Computed values

NiAs in P-6m2 by DFT-r2SCAN → volume 14.3 Å³/atom [experimental value: NiAs (P63/mmc): volume 14.07 Å³/atom (diffraction)]
Y₂TiPt₃Ge₄ in P4̄m2, no. 115 by DFT-r2SCAN → shear modulus 35.1 GPa, Young's modulus 97.1 GPa, Poisson ratio 0.38, density 9.84 g/cm³, hydrostatic bulk modulus 136 GPa, universal anisotropy index 0.13
Mn₂CoInC in P4/mmm, no. 123 by DFT-r2SCAN → absorption of a small sphere in water (400 to 700 nm) 16 μm²/μm³, absorption of a small sphere in water (700 to 1350 nm) 7.3 μm²/μm³
Zr₈Co₂Pt in C2/m, no. 12 by DFT-r2SCAN → reflectance (450 nm) 54 %, reflectance (550 nm) 54 %, reflectance (633 nm) 56 %, reflectance (650 nm) 57 %